Calculated properties

At the evGW0@PBEsol level, Ag4B4SSe6Te in P1, No. 1 shows a calculated bandgap energy of 2.20 eV. At the hybrid DFT (HSE06) level, the (010) surface of BaPd2SnSb in P21/m (4.7 Å film) shows a calculated bandgap energy of 0.00 eV. At the hybrid DFT (HSE06) level, the (311) surface of Mn3Pt in Pm-3m (6.5 Å film) shows a calculated bandgap energy of 0.00 eV. Experimentally, bulk Mn3Pt (cubic L1_2, Pm-3m) has a band gap of 0 eV (metallic, no gap). According to hybrid DFT (HSE06), Ag2S2Se3Sr2Zr in C2/m, No. 12 has a calculated bandgap energy of 0.88 eV. At the DFT (PBEsol) level, the (11-20) BaGePtSr surface in R3m, No. 160 (thickness t = 6.6 Å) shows a calculated bandgap energy of 0.00 eV. According to hybrid DFT (HSE06), the (10-10) layered LiMoO2 surface in R-3m, No. 166 (thickness t = 8.0 Å) (remark: doubtful: the run may have ended in a false, metastable or unconverged electronic or spin state) has a calculated bandgap energy of 0.00 eV. According to hybrid DFT (HSE06), the (10-10) GaNi2Y surface in P6_3/mmc, No. 194 (thickness t = 10.6 Å) has a calculated bandgap energy of 0.00 eV. According to hybrid DFT (HSE06), a (110) film of GaHfSc2 (slab thickness of about 9 Å, indexed in the ordered cell, Ga atoms nearest the surface replaced with Al) has a calculated bandgap energy of 0.00 eV. According to HSEsol, the (11-20) IO6PbSc surface in P312, No. 149 (thickness t = 8.1 Å) has a calculated bandgap energy of 3.23 eV. According to optPBE-vdW, the (110) Li2SiZn surface in F-43m, No. 216 (thickness t = 4.2 Å) has a calculated bandgap energy of 0.00 eV. According to hybrid DFT (HSE06), the (001) surface of BiTeS in C2/m (22.5 Å film) has a calculated bandgap energy of 0.61 eV. According to HSEsol, a (110) slab of CaSiN2 (calcium silicon nitride) in I-42d, No. 122 (thickness t = 7.4 Å) has a calculated bandgap energy of 3.76 eV. Experimentally, bulk CaSiN2 (orthorhombic, Pbca) has an optical gap of 4.16 eV (powder, diffuse reflection spectrum). According to hybrid DFT (HSE06), the (100) surface of CoNi2Zn in I4/mmm (3.5 Å film) has a calculated bandgap energy of 0.00 eV. At the DFT (r2SCAN) level, the (110) B2Ni3Pd surface in Fmm2, No. 42 (thickness t = 3.7 Å) shows a calculated bandgap energy of 0.00 eV. According to HISS, the (100) Ba2HfSe4 surface in I4/mmm, No. 139 (thickness t = 10.2 Å) has a calculated bandgap energy of 2.28 eV. At the HSE12s level, the (0001) Ag3InZn3 surface in P6_3/m, No. 176 (thickness t = 11.6 Å) shows a calculated bandgap energy of 0.00 eV.